Computed values

rhombohedral La2NiTe (R-3m, rhombohedral) / PBEsol (remark: without LO-TO splitting) / top optical phonon: 146 cm⁻¹
hexagonal MgSc2N (P63/mmc, hexagonal) / PET-OMat-S (machine-learned potential) / elastic constant C44: 18.01 GPa / Poisson's ratio (Hill average): 0.291 / longitudinal speed of sound in a polycrystal: 6.399 km/s / transverse speed of sound in a polycrystal: 3.471 km/s / elastic Debye temperature: 440.8 K
rhombohedral NaCaSeCl (R3m, rhombohedral) / PET-OMat-S (machine-learned potential) (remark: without LO-TO splitting) / top optical phonon: 228 cm⁻¹
tetragonal NiPdZn2As2 (P-4m2, tetragonal), uniaxially strained by -0.75% along [100] / PET-OMat-S (machine-learned potential) / energy relative to the unstrained cell: 0.200 meV/atom / uniaxial stress, positive in tension: -0.505 GPa
cubic Cs4AuCl3 (Pm-3m, cubic) / LDA / mean electronic relative permittivity: 3.155 / long-wavelength refractive index (mean over directions): 1.776 / birefringence (extraordinary less ordinary index): 0.000
orthorhombic La3YC8 (Immm, orthorhombic) / r2SCAN / density: 5.090 g/cm³ / mean distance to the nearest neighbour: 1.725 Å / lattice constant a: 5.509 Å / lattice constant b: 6.482 Å / lattice constant c: 10.99 Å / mean distance from Y to its 10 nearest neighbours: 2.735 Å
La2Sc3P4As (Imm2), +2.4% biaxial strain in the (010) plane / HSE06 / volume: 23.6 Å³ per atom
Ta2PtCu3 (R-3m) / PET-MAD-S 1.6 (machine-learned potential) / lowest optical phonon at the zone centre (negative if imaginary): 86.03 cm⁻¹
LiTa2NbO8 (C2) / MACE-MPA-0 (machine-learned potential) / volume: 11.9 Å³ per atom
Sc2ZnSnO6 (R3) / rigid-ion Morse (force field) / elastic constant C44: 83.47 GPa / Poisson's ratio (Hill average): 0.289 / longitudinal speed of sound in a polycrystal: 7.344 km/s / transverse speed of sound in a polycrystal: 4.000 km/s / elastic Debye temperature: 588.6 K
tetragonal Nb2Pd (I4/mcm, tetragonal) / r2SCAN+D3(BJ)-ATM / volume: 17.3 Å³ per atom
monoclinic In3GaP2Sb2 (C2, monoclinic), +3% biaxial strain parallel to (100) / MN15 (remark: doubtful: the run may have ended in a false, metastable or unconverged electronic or spin state) / calculated band gap: 0.27 eV
tetragonal EuAgSeF (P4/nmm, tetragonal) / PBEsol / volume: 18.8 Å³ per atom [measured: volume 19.89 Å³/atom (293 K, diffraction)]
rhombohedral Na3InCl6 (R-3, rhombohedral) / r2SCAN+D3(BJ)-ATM / mean electron mass: 0.71 electron masses
trigonal Cr2S3Se (P3m1, trigonal), under 8 GPa / r2SCAN+D3(BJ) / calculated band gap: 0.00 eV
CaGeSe2 (R-3m) / AFQMC / cohesive energy: 3.914 eV/atom
Y2O3 (Pbcn) / r2SCAN / lattice constant a: 8.323 Å / lattice constant b: 5.763 Å / lattice constant c: 5.878 Å / density: 5.320 g/cm³ / mean distance to the nearest neighbour: 2.235 Å / shortest distance from Y to its first shell of neighbours: 2.231 Å [measured: Y2O3 (cubic, Ia-3): density 5 g/cm³ (theoretical density, X-ray and pycnometer)]
rhombohedral Mg2BeHgS4 (R3m, rhombohedral) / r2SCAN (remark: without LO-TO splitting) / top optical phonon: 629 cm⁻¹
hexagonal Mn2Ge (P63/mmc, hexagonal), +1% biaxial strain parallel to (0001) / r2SCAN / lowest optical phonon at the zone centre (negative if imaginary): 113.1 cm⁻¹
tetragonal Al3P2As (I-4m2, tetragonal), (001) biaxial strain, ε∥ = +1.5%, ε⊥ = 0 / PET-OMat-S (machine-learned potential) / energy relative to the unstrained cell: 5.144 meV/atom / mean in-plane stress, positive in tension: 2.447 GPa
cubic double perovskite Sr2AlNbO6, +0.5% biaxial strain parallel to (110) / r2SCAN / static permittivity: 26.7 [measured: unstrained Sr2AlNbO6 (Fm-3m): static permittivity 19 (ceramic, at 8.3 GHz, sintered in oxygen)]
rhombohedral CaIn2PbBr6 (R3, rhombohedral), uniaxially strained by +3% along [0001] / rev-vdW-DF2 / calculated smallest direct gap: 3.085 eV
cubic Li6PO5I (F-43m, cubic) / r2SCAN (remark: doubtful) / hole mass (harmonic mean over directions): 3.648 m_e
rhombohedral InGa4P2Sb3 (R3m, rhombohedral) / PBEsol / lowest optical phonon at the zone centre (negative if imaginary): 32.85 cm⁻¹
hexagonal HfZrCGe (P-6m2, hexagonal) / r2SCAN / volume: 16.2 Å³ per atom
trigonal YSc3C2Te2 (P3m1, trigonal) / r2SCAN / density of states within about 0.2 eV of the Fermi level: 0.197 states/eV per atom
hexagonal TaRhCo (P63/mmc, hexagonal), (0001) biaxial strain, ε∥ = +3%, ε⊥ = 0 / PBEsol / density of states within about 0.2 eV of the Fermi level: 1.002 states/eV per atom / energy relative to the unstrained cell: 47.28 meV/atom / mean in-plane stress, positive in tension: 17.27 GPa
Zr2TiVN4 (P3m1) / r2SCAN+SOC / energy of formation: -1.57 eV per atom
In3Al3Sb2As4 (P3m1), -3% biaxial strain in the (11-20) plane / HSE06 / lattice constant a: 4.212 Å / lattice constant c: 20.34 Å / density: 5.022 g/cm³ / mean distance to the nearest neighbour: 2.525 Å / shortest distance from Al to its first shell of neighbours: 2.412 Å / longest distance from Al to its first shell of neighbours: 2.625 Å
monoclinic Cd3BiClI2 (Pm, monoclinic) / AM05 / volume: 37.5 Å³ per atom
cubic Ba3GeO5 (P-43m, cubic) / HSE12 / calculated band gap: 4.30 eV
CaPtGa6 (P4/mmm) / PBEsol / bulk modulus: 78 GPa